Calculations on GaAl$_{5}$P$_{5}$As (No. 8) with TASK (remark: doubtful) yield an electron effective mass of 0.33 electron masses.
With r²SCAN, we obtain for In$_{2}$Ga$_{2}$AsP$_{2}$Sb (No. 3) (biaxially strained by +1% in the (100) plane) a longest distance from In to its first shell of neighbours of 2.739 Å and a strain normal to the (100) plane of -0.990 %.
Calculations on Nb$_{3}$Co$_{2}$In$_{3}$ (No. 189) with LDA yield a density of states within about 0.2 eV of the Fermi level of 0.832 states/eV per atom, a spin polarisation near the Fermi level of -4.03 % and a largest spin moment on one atom of 0.187 μB.
With GGA-PBEsol, we obtain for CuZnAlSe$_{3}$ (No. 8) (remark: without LO-TO splitting) a highest zone-center phonon of 374 cm⁻¹.
With r²SCAN, we obtain for SrPtSb (No. 194) a resistivity times mean free path, ρλ (along c) of 61.01 10⁻¹⁶ Ω m².
Calculations on Cs$_{3}$KBeBi$_{2}$ (No. 160) with GGA-PBEsol yield a bulk modulus of 11 GPa.
Calculations on HgCP$_{2}$ (No. 14) with optPBE-vdW yield a formation energy of 0.56 eV per atom.
With SevenNet-l3i5 (machine-learned potential), we obtain for fluorite-type PtAl2 (Fm-3m) (-1.2% uniaxial strain along [111]) a volume of 17.5 Å³ per atom. When unstrained PtAl2 (Fm-3m) is measured, the volume is 17.20 Å³/atom (diffraction).
With AFQMC, we obtain for Al$_{2}$Te$_{4}$Se (No. 87) a cohesive energy of 3.080 eV/atom.
Calculations on LiZn$_{2}$ScO$_{4}$ (No. 121) (keeping the LiZn$_{2}$AlO$_{4}$ lattice) with GGA-PBEsol yield a static dielectric constant of 7.7.
With GGA-PBEsol, we obtain for Ag2MgSnCl6 (R3) a hole mass (harmonic mean over directions) of 1.534 m_e, a shear modulus (Hill average) of 8.45 GPa, a Young's modulus (Hill average) of 23.82 GPa, an elastic constant C11 of 57.62 GPa and an elastic constant C12 of 38.43 GPa.
With r²SCAN, we obtain for HfTiW (No. 74) a volume of 18.3 Å³ per atom.
With HSE06, we obtain for Pb$_{2}$Si$_{3}$Ge$_{3}$ (No. 8) a volume of 25.5 Å³ per atom.
Calculations on IrAgCu$_{3}$ (No. 8) (biaxially strained by +3.6% in the (001) plane) with PET-OMAD-S (machine-learned potential) yield a volume of 13.7 Å³ per atom.
Calculations on LaCd (No. 63) with MACE-MPA-0 (machine-learned potential) (remark: without LO-TO splitting) yield a highest zone-center phonon of 109 cm⁻¹.
With PET-OMat-S (machine-learned potential), we obtain for InGaAlBSb$_{4}$ (No. 6) a shear modulus (Hill average) of 25.62 GPa, a Young's modulus (Hill average) of 65.61 GPa, a highest zone-centre vibration of the computed cell of 468.7 cm⁻¹, an energy of mixing from InGaAl2Sb4 and InGaB2Sb4 in the Amm2 structure of 29.78 meV/atom, a Poisson's ratio (Hill average) of 0.281 and a Vickers hardness (empirical estimate) of 3.868 GPa.